DFT results

HfTiS2Se2 in P2/m, sheet, 2 layers / r²SCAN+D3(BJ) / cleavage energy: 0.39 J/m2
Ga5AlP6 in C222, silicon replacing phosphorus (next to 4 Ga), sublattice concentration 1/12 / PBEsol / substitution energy: 1.75 eV
Al2GaB3P6 in Cm / PET-MAD-S 1.6+D3(BJ) (machine-learned potential) / shear modulus (Hill average): 77.48 GPa / Young's modulus (Hill average): 185.8 GPa / highest zone-centre vibration of the computed cell: 721.1 cm⁻¹ / energy of mixing from GaBP2 and AlBP2 in the R3m structure: 0.340 meV/atom / Poisson's ratio (Hill average): 0.199 / Vickers hardness (empirical estimate): 11.70 GPa
GaAl2P3 in Imm2 / MACE-MPA-0+D3(BJ) (machine-learned potential) / shear modulus (Hill average): 42.50 GPa / Young's modulus (Hill average): 111.1 GPa
FeSe in P4/nmm, two-dimensional crystal, 2-layer-thick film / rev-vdW-DF2 (remark: doubtful) / work function: 4.56 eV; vs expt.: FeSe (P4/nmm): work function = 5.05 eV (on the (001) face, by laser photoemission, on a cleaved crystal)
ZrGeO4 in Cmmm, (010) surface, 13.4 Å film / r²SCAN / electron affinity: 5.83 eV
RbBr in Immm, barium replacing rubidium, +3% biaxial strain in the (110) plane, 1/16 doping / PBE / lattice constant a: 4.888 Å / lattice constant b: 5.112 Å / lattice constant c: 7.229 Å / mean distance from the doped site to its 6 nearest neighbours: 3.304 Å / change in volume per atom: 0.847 %
Hf4Co7Ge6 in Im-3m, neutral vacant hafnium site, simulation box of 34 atoms / PBEsol / density of states within about 0.4 eV of the Fermi level: 0.493 states/eV per atom
Fe2SeTe(1 0 0) slab in Pmmn, film 7.8 angstroms in thickness / MACE-MPA-0 (machine-learned potential) / surface energy: 0.12 J/m2
Pb2ZrTiO6 in P4mm, Al substituting for Pb, 1 in 6 / PBE (remark: doubtful: the moment doesn't fit the electron count, so bands are partly filled on this k-mesh) / net spin moment of the cell: 0.778 μB / largest spin moment on one atom: 0.136 μB
Zr2HfGeO8 in I-4 / PBE / calculated band gap: 4.25 eV
CsAuO in I4/mmm / HSE06@PBE / calculated widest gap near the Fermi level: 2.614 eV / calculated gap between filled and empty levels: 2.614 eV
Na3HfF8 in Cmcm, neutral hydrogen interstitial, simulation box of 24 atoms / PBE / net spin moment of the cell: 1 μB / largest spin moment on one atom: 0.310 μB
Na8TiSiO8 in P1 / PBEsol / calculated band gap: 3.24 eV
BaSrTi2O6 in Amm2, F substituting for O (site 1 of 4), 1 in 18 / PBEsol / lattice constant a: 3.932 Å / lattice constant b: 7.971 Å / lattice constant c: 7.877 Å / mean distance from the doped site to its 2 nearest neighbours: 2.167 Å / change in volume per atom: 0.241 %
NiAgAl2(11-20) slab in R3m, film 8.6 angstroms in thickness / EAM (force field) / surface energy: 1.17 J/m2